crystal  symmetry  case  functional  result  lab value
L21 MnPd$_{2}$Sb  -  -  r²SCAN  cell volume per atom 16.8 Å3/atom  volume = 16.48 Å³/atom (diffraction)
CaZrPd$_{4}$Bi$_{2}$  R$\bar{3}$m  2 GPa  PBEsol  cell volume per atom 19.3 Å3/atom  -
zircon (ZrSiO$_{4}$)  -  biaxial ε$_{∥}$ = +1.5%, (100) plane  PET-OMAD-S (machine-learned potential)  strain energy 7.484 meV/atom; avg. in-plane stress (+ = tension) 7.098 GPa  -
AlTaO$_{4}$  P$\bar{4}$m2  -  PBEsol  ρ$_{calc}$ 7.699 g cm⁻³; average nearest-neighbor distance ⟨d$_{NN}$⟩ 1.913 Å; unit-cell edge length a 3.388 Å; unit-cell parameter c 5.109 Å; average distance from the Al site to its 4 nearest neighbors 1.914 Å  AlTaO4 (alumotantite, Pbcn): density = 7.47 g/cm³